MACE-MPA-0 (machine-learned potential) run on WRb2Cl6 (space group Fm-3m, No. 225), at a pressure of 0.5 GPa finished: volume = 29.3 Å³ per atom [measured: WRb2Cl6 (Fm-3m) at ambient pressure: volume = 27.42 Å³/atom (293 K, diffraction)]
DFT (LDA) run on In6PAs3Sb2 (space group Cm, No. 8) finished: volume = 24.0 Å³ per atom
SevenNet-l3i5 (machine-learned potential) run on ReW (space group Cmmm, No. 65), (100)-plane biaxial strain: +1% finished: volume = 15.7 Å³ per atom
DFT (LDA) run on Nb3SnC2Ge2 (space group P3m1, No. 156) finished: volume = 17.2 Å³ per atom
PBE+D3(BJ) run on NbBiC2 (space group P6_3mc, No. 186), at a pressure of 1 GPa finished: volume = 18.0 Å³ per atom
DFT (PBE) run on CuNiHf2 (space group Amm2, No. 38), (001)-plane biaxial strain: +0.5% finished: volume = 16.8 Å³ per atom
PET-OMAD-S (machine-learned potential) run on Ag10YK (space group P6/mmm, No. 191), uniaxially strained by -1.6% along [1-100] finished: volume = 20.1 Å³ per atom
DFT (PBE) run on Ni6CoMn (space group P4/mmm, No. 123) finished: volume = 11.2 Å³ per atom
DFT (PBE) run on AlScN2 (space group P3m1, No. 156) finished: volume = 12.6 Å³ per atom
DFT (PBEsol) run on SnSi7 (space group P-43m, No. 215) finished: volume = 21.6 Å³ per atom
DFT (r2SCAN) run on Ge5Si9 (space group C2, No. 5) finished: volume = 21.0 Å³ per atom
DFT (PBE) run on NbHf5CN5 (space group P3m1, No. 156) finished: volume = 11.7 Å³ per atom
PET-MAD-S 1.6 (machine-learned potential) run on AlGa3Sb4 (space group Amm2, No. 38), uniaxially strained by -2% along [010] finished: volume = 28.8 Å³ per atom
PET-OMat-S (machine-learned potential) run on Zn2Cd3Mg3S8 (space group C2/m, No. 12), at a pressure of 4.5 GPa finished: volume = 17.7 Å³ per atom
PET-OMat-S (machine-learned potential) run on wurtzite AlN (space group P63mc), -2% uniaxial strain along [0001] finished: volume = 10.5 Å³ per atom [measured: unstrained AlN (P63mc): volume = 10.43 Å³/atom (diffraction)]
DFT (PBE) run on TmScNiSi2 (space group C2/m) finished: volume = 17.2 Å³ per atom